First-principles data

the learned potential PET-MAD, at its own relaxed structure and not DFT's predicts that Ca4ZrH10Si4O19 (P1) has a volume in a learned potential, at its own relaxed structure of 10.36 Å³ per atom, a formation energy in a learned potential, at its own relaxed structures of -2.393 eV per atom and an energy above rivals in a learned potential, at its own relaxed structures of 45 meV per atom.
the learned potential PET-MAD, at its own relaxed structure and not DFT's gives Al6Ge5 (aluminum germanide) (R-3c) a volume in a learned potential, at its own relaxed structure of 20.04 Å³ per atom, a formation energy in a learned potential, at its own relaxed structures of 0.057 eV per atom and an energy above rivals in a learned potential, at its own relaxed structures of 57 meV per atom.
the learned potential PET-MAD, at its own relaxed structure and not DFT's predicts that BiGaS3 (Ama2) has a volume in a learned potential, at its own relaxed structure of 23.59 Å³ per atom, a formation energy in a learned potential, at its own relaxed structures of -0.593 eV per atom and an energy above rivals in a learned potential, at its own relaxed structures of 28 meV per atom.
When Ti6Ge5 (Ibam) is measured, the volume is 16.00 Å³/atom (diffraction) and the formation enthalpy is -772 kJ/mol (give or take 0.052, by the third law with an estimated entropy, at 298 K, by Knudsen effusion mass spectrometry). the learned potential PET-MAD, at its own relaxed structure and not DFT's predicts that Ti6Ge5 (Ibam) has a volume in a learned potential, at its own relaxed structure of 15.89 Å³ per atom, a formation energy in a learned potential, at its own relaxed structures of -0.731 eV per atom and an energy above rivals in a learned potential, at its own relaxed structures of 10 meV per atom.
the learned potential PET-MAD, at its own relaxed structure and not DFT's predicts that MgGa2O2 (magnesium gallium oxide) (Ibam) has a volume in a learned potential, at its own relaxed structure of 13.79 Å³ per atom, a formation energy in a learned potential, at its own relaxed structures of -1.527 eV per atom and an energy above rivals in a learned potential, at its own relaxed structures of 387 meV per atom.
the learned potential PET-OMATPES, at its own relaxed structure and not DFT's gives SrCoSc2S6 (strontium cobalt scandium sulfide) (Cm) a volume in a learned potential, at its own relaxed structure of 19.73 Å³ per atom, a formation energy in a learned potential, at its own relaxed structures of -1.669 eV per atom and an energy above rivals in a learned potential, at its own relaxed structures of 75 meV per atom.
the learned potential PET-MAD, at its own relaxed structure and not DFT's gives WSr2O4S (P21/c) a volume in a learned potential, at its own relaxed structure of 18.48 Å³ per atom, a formation energy in a learned potential, at its own relaxed structures of -2.664 eV per atom and an energy above rivals in a learned potential, at its own relaxed structures of 134 meV per atom.
the learned potential PET-MAD, at its own relaxed structure and not DFT's gives Mo7Si5 (molybdenum silicide) (P1) a volume in a learned potential, at its own relaxed structure of 14.44 Å³ per atom, a formation energy in a learned potential, at its own relaxed structures of -0.223 eV per atom and an energy above rivals in a learned potential, at its own relaxed structures of 187 meV per atom.
the learned potential PET-MAD, at its own relaxed structure and not DFT's gives K3Al2Bi3 intermetallic (Cmcm) a volume in a learned potential, at its own relaxed structure of 35.41 Å³ per atom, a formation energy in a learned potential, at its own relaxed structures of -0.362 eV per atom and an energy above rivals in a learned potential, at its own relaxed structures of 51 meV per atom.
the learned potential PET-OMATPES, at its own relaxed structure and not DFT's gives CaV2C2 (I4/mmm) a volume in a learned potential, at its own relaxed structure of 13.75 Å³ per atom, a formation energy in a learned potential, at its own relaxed structures of -0.260 eV per atom and an energy above rivals in a learned potential, at its own relaxed structures of 227 meV per atom.
the learned potential PET-OMATPES, at its own relaxed structure and not DFT's predicts that Ni3P2 (P-3m1) has a volume in a learned potential, at its own relaxed structure of 12.88 Å³ per atom, a formation energy in a learned potential, at its own relaxed structures of -0.430 eV per atom and an energy above rivals in a learned potential, at its own relaxed structures of 77 meV per atom.
the learned potential PET-MAD, at its own relaxed structure and not DFT's gives In2Mo2O9 (indium molybdenum oxide) (Pnma) a volume in a learned potential, at its own relaxed structure of 17.42 Å³ per atom, a formation energy in a learned potential, at its own relaxed structures of -1.939 eV per atom and an energy above rivals in a learned potential, at its own relaxed structures of 70 meV per atom.